| crystal | symmetry | system | method | remark | result | measured |
|---|---|---|---|---|---|---|
| Mo₆IrCu | Pm3̄ | neutral vacancy on the Mo sublattice (V_Mo), cell size N_atoms = 32 | HISS | - | near-Fermi-level density of states (DOS, window half-width ≈ 0.4 eV) 0.711 states/eV per atom | - |
| Ni₈Cu | I4/mmm | - | MEAM (force field) | - | incompressibility 183 GPa | - |
| MnFeNi₂ | R3m | - | MEAM (force field) | - | lowest optical-branch frequency at the BZ center (negative for an imaginary mode) 82.91 cm⁻¹ | - |
| MgCu4P2 | P42/mnm | (001) surface, 7.4 Å film | HSE06 | doubtful: it includes the strain energy of another functional's geometry | specific surface energy 0.84 J m-2 | - |
| AgSnBi | R3̄m | neutral Ag antisite on the Sn site (Ag_Sn), pure-element reservoirs, 24-atom supercell | r2SCAN | - | defect formation energy 0.36 eV | - |
| Co₂PdNi₂ | - | (10-11) film, film thickness ~9 Å, plane indexed on the ordered lattice, Ru replacing the outermost Pd atoms | r2SCAN | - | near-Fermi-level density of states (DOS, window half-width ≈ 0.2 eV) 1.025 states/eV per atom; spin polarization near E_F -58.79 %; largest on-site spin moment 2.032 Bohr magnetons | - |
| IrRh₂Pt | R3̄m | (112̄0)-oriented surface, 6.8 Å thin film | MS0 | doubtful: it includes the strain energy of another functional's geometry | specific surface energy 2.76 J m-2 | - |
| CrB-type scandium monosilicide | Cmcm | - | r2SCAN | - | cell length a 3.993 Å; lattice parameter b 9.892 Å; unit-cell parameter c 3.663 Å | a = 3.988, b = 9.882, c = 3.659 Å (powder, experimental cell quoted from ICSD 42946, on the paper's own axes) |